Calculations on HfSSe (P3m1) (-1.5% biaxial strain in the (0001) plane) with rev-vdW-DF2 yield a volume of 22.9 Å3/atom. Calculations on HfCo2In (Fm-3m) with optB86b-vdW yield a volume of 14.8 Å3/atom. With GGA-PBEsol, we obtain for ScHfCu2 (I4/mmm) a volume of 16.4 Å3/atom. With GGA-PBEsol, we obtain for SrRuNiO6 (P312) a volume of 12.8 Å3/atom. Calculations on La2ZnAl3 (R-3m) with PET-MAD-S 1.6 (machine-learned potential) yield a volume of 22.0 Å3/atom. Calculations on Ta3Pd2Zn (P4mm) with GGA-PBEsol yield a volume of 15.8 Å3/atom. With r²SCAN0, we obtain for RbTlCu2I4 (I222) a volume of 39.3 Å3/atom. Measurements on unstrained ZnO (P63mc) find a volume of 11.80 Å³/atom (diffraction). With MACE-MPA-0 (machine-learned potential), we obtain for B4 zinc oxide (+1.2% biaxial strain in the (10-10) plane) a volume of 12.6 Å3/atom.